DFT results

crystal & space group & case & theory & remark & result & measured \\
\hline
monoclinic silver indium tungstate (AgInW2O8) & P2 & - & PET-OMAD-S+D3(BJ) (machine-learned potential) & - & isotropic shear modulus μ (Hill approximation) 43.98 GPa; Young's modulus (Voigt–Reuss–Hill average) 119.3 GPa; Poisson's ratio (Hill) 0.356; longitudinal sound velocity vl (polycrystalline) 4.901 km s⁻¹; transverse sound velocity vt of the polycrystalline aggregate 2.317 km s⁻¹; elastic-constant Debye temperature TD 337.8 K & - \\
monoclinic NaNiSe2 & C2/c & - & DFT-PBEsol & - & cell volume per atom 20.7 Å^3/atom & - \\
trigonal Sc2Ge2Te5 & P3m1 & - & PET-OMAD-S (machine-learned potential) & doubtful: it includes the strain energy of another functional's geometry & energy per atom referenced to the P-3m1-ordered phase with 29% unlike pairs 5.038 meV atom⁻¹ & - \\
aluminum nitride (AlN) & - & - & DFT-PBE & - & calculated minimum vertical band gap 4.241 eV & band gap 6.2 eV (wurtzite, 300 K, direct) \\
germanium (Ge) & - & - & DFT-PBEsol & - & D(E) averaged from about 0.2 eV below to about 0.2 eV above EF 0.018 states/eV per atom; isotropic shear modulus μ (Hill approximation) 47.99 GPa; Young's modulus (Voigt–Reuss–Hill average) 116.5 GPa; second-order elastic constant C11 115.1 GPa; second-order elastic constant C12 44.12 GPa; second-order elastic constant C44 58.74 GPa & shear modulus 54.8 GPa, Young's modulus 131.6 GPa (isotropic aggregate from single-crystal elastic constants), C11 128.53 GPa (single crystal, 293 K, high purity), C12 48.2 GPa (single crystal), C44 67.1 GPa (at room temperature, by ultrasonic waves, on a single crystal) \\
monoclinic GaAl2BN4 & Pm & - & LAK & - & electron effective mass m* 0.34 m_0 & - \\
rocksalt silicon carbide & - & - & DFT-PBEsol & - & D(E) averaged from about 0.2 eV below to about 0.2 eV above EF 0.140 states/eV per atom; average band velocity magnitude at EF 5.065 10⁵ m/s & - \\
orthorhombic BaSrZr2O6 & Pmm2 & [001] axis strained uniaxially by +1.5% & MACE-MPA-0 (machine-learned potential) & - & E_strain 1.755 meV atom⁻¹; uniaxial stress σ (positive in tension) 2.301 GPa & - \\
orthorhombic Zr3MoTi4Si8 & Pmm2 & - & DFT-r2SCAN & doubtful: it includes the strain energy of another functional's geometry & heat of formation -0.44 eV per atom & - \\
hexagonal ZrTiN2 & P-6m2 & (0001) in-plane biaxial strain of +1.5%, no out-of-plane cell relaxation & DFT-PBEsol & - & D(E) averaged from about 0.2 eV below to about 0.2 eV above EF 0.268 states/eV per atom; E_strain 9.215 meV atom⁻¹; direction-averaged in-plane stress σip (positive for tension) 9.490 GPa & - \\
tetragonal lead titanate & - & - & DFT-r2SCAN & - & calculated band-gap energy 2.25 eV & - \\
orthorhombic Fe3Co4PtPd4 & Pmm2 & -0.75% biaxial strain parallel to (010) & DFT-PBEsol & - & longest Pd–X distance (X = first-shell neighbor) 2.639 Å; strain along the (010) plane normal 0.865 % & - \\
tetragonal AgNaO & P4/nmm & - & DFT-PBE & - & calculated band-gap energy 0.00 eV & - \\
orthorhombic W2GeSiO8 & Cmm2 & - & PET-OMat-S (machine-learned potential) & without LO-TO splitting & ω_max(Γ) 827 1/cm & - \\
trigonal MgCd2ZnS4 & P3m1 & [11-20] axis strained uniaxially by -0.8% & DFT-PBEsol & - & cell volume per atom 22.7 Å^3/atom & - \\
rhombohedral Ba3CrNiO6 & R-3c & - & PBE+U & - & maximum local spin moment 2.060 μB & - \\
cubic InBSF4 & F-43m & - & DFT-PBEsol & - & lattice constant a 7.032 Å; ρ_calc 4.464 g/cm³; mean nearest-neighbour (NN) spacing 1.839 Å & - \\
1T-PtS2 & P-3m1 & on the lattice of PtSe2 & HSE06+SOC & - & calculated band-gap energy 0.72 eV & unstrained PtS2 (P-3m1): band gap 0.95 eV (layer-type structure) \\
wurtzite cadmium sulfide & P63mc & (0001) in-plane biaxial strain of -2.4%, no out-of-plane cell relaxation & DFT-PBE & - & calculated band-gap energy 1.17 eV & unstrained CdS (hexagonal, P63mc): band gap 2.42 eV \\
HfTiSO & P3m1 & on the lattice of HfZrSO & DFT-HSE06 & - & calculated band-gap energy 0.00 eV & - \\
cubic AgSe & F-43m & - & DFT-PBE & - & heat of formation 0.08 eV per atom & - \\
tetragonal ScTiCu2 & P4/mmm & -2.4% biaxial strain parallel to (001) & MACE-MPA-0 (machine-learned potential) & - & cell volume per atom 15.7 Å^3/atom & - \\
Zr3Ag & Pm-3m & -1.5% biaxial strain in the (001) plane, other dimensions held & DFT-PBEsol & - & lowest zone-center optical phonon frequency (negative if imaginary) 109.1 1/cm & - \\
Cd3ZnTe2Se2 & Cmm2 & +1% biaxial strain in the (010) plane, other dimensions held & DFT-PBE & - & calculated minimum vertical band gap 0.425 eV & - \\